Q: What does r²SCAN+D3(BJ) give for rhombohedral LaF₂I (R-3m) (-3% biaxial strain in the (0001) plane)?
A: The V/N is 21.1 Å³/atom.

Task: estimate the PBEsol result for rhombohedral ZnTe (R3m).
Answer: V/N 27.9 Å³/atom
Measurements on ZnTe (F-43m) find a volume of 28.22 Å³/atom (diffraction).

Q: What does ωB97X give for Föppl-structure LiO (-1.5% biaxial strain in the (10-10) plane)?
A: The V/N is 8.0 Å³/atom.
When unstrained LiO (P63/mmc) is measured, the volume is 8.37 Å³/atom (diffraction).

Q: What does rev-vdW-DF2 give for trigonal Pt₂ZrSSe₅ (P3m1)?
A: The V/N is 21.8 Å³/atom.

Task: estimate the SevenNet-l3i5 (machine-learned potential) result for hexagonal Ga₂Pu (P6/mmm) (+2.25% biaxial strain in the (11-20) plane).
Answer: V/N 21.2 Å³/atom

Task: estimate the rev-vdW-DF2 result for monoclinic MoSnSe₄ (P2/m).
Answer: V/N 23.5 Å³/atom

Q: What does rVV10 give for monoclinic C₂₆H₁₆O₂ (P2₁/c) (+2% biaxial strain in the (010) plane)?
A: The V/N is 9.8 Å³/atom.
As measured, unstrained C26H16O2 (P21/c) has a volume of 10.26 Å³/atom (296 K, diffraction).

Task: estimate the r2SCAN result for Cd2SnGeAs2Sb2 (P1).
Answer: V/N 29.9 Å³/atom

Task: estimate the vdW-DF-cx result for rhombohedral InBiCl₆ (R-3).
Answer: V/N 26.4 Å³/atom

Task: estimate the r2SCAN result for monoclinic YMg₅ (C2/m).
Answer: V/N 24.4 Å³/atom

Task: estimate the MACE-MPA-0 (machine-learned potential) result for tetragonal Ta₅Ti₂ (I4/mmm).
Answer: V/N 17.8 Å³/atom

Q: What does PBEsol give for trigonal Mg₂SrAs₂O₈ (P-3)?
A: The V/N is 15.7 Å³/atom.

Task: estimate the PET-MAD-S 1.6 (machine-learned potential) result for monoclinic CuRu₅Nb₄ (C2/m).
Answer: V/N 15.3 Å³/atom

Q: What does r²SCAN+D3(BJ) give for alpha-AlTi₃C₂ (-2% biaxial strain in the (11-20) plane)?
A: The V/N is 12.1 Å³/atom.

Q: What does MACE-MPA-0 (machine-learned potential) give for cubic In₃Pu (Pm-3m)?
A: The V/N is 25.4 Å³/atom.

Q: What does r2SCAN give for Cu2ZnSnS2Se2 (Fmm2)?
A: The V/N is 21.4 Å³/atom.

Task: estimate the r2SCAN result for Fr3HF2 (P-3m1).
Answer: V/N 30.7 Å³/atom

Task: estimate the PET-MAD-S 1.6 (machine-learned potential) result for orthorhombic InHf₄Ge (Cmmm).
Answer: V/N 20.6 Å³/atom

Task: estimate the LDA result for tetragonal Al₂CuMo (P4/mmm) (+1.2% biaxial strain in the (100) plane).
Answer: V/N 13.6 Å³/atom

Task: estimate the optPBE-vdW result for trigonal ZrTi₂Se₅Te (P3m1) (+3% biaxial strain in the (0001) plane).
Answer: V/N 26.2 Å³/atom

Task: estimate the r2SCAN result for orthorhombic TaLaO₄.
Answer: V/N 13.7 Å³/atom
Measurements on it find a volume of 13.63 Å³/atom (diffraction).

Q: What does BEEF-vdW give for Cu3AsS4 (P-43m) (-2% biaxial strain in the (111) plane)?
A: The V/N is 18.8 Å³/atom.
Experiment gives unstrained Cu3AsS4 (Pmn21) a volume of 18.27 Å³/atom (diffraction).

Q: What does HSE06 give for orthorhombic GaY₃O₆ (Cmc2₁) (+2.4% uniaxial strain along [100])?
A: The V/N is 13.4 Å³/atom.

Q: What does r²SCAN+D3(BJ)-ATM give for hexagonal CuSc₂Ge₃ (P-6m2)?
A: The V/N is 17.0 Å³/atom.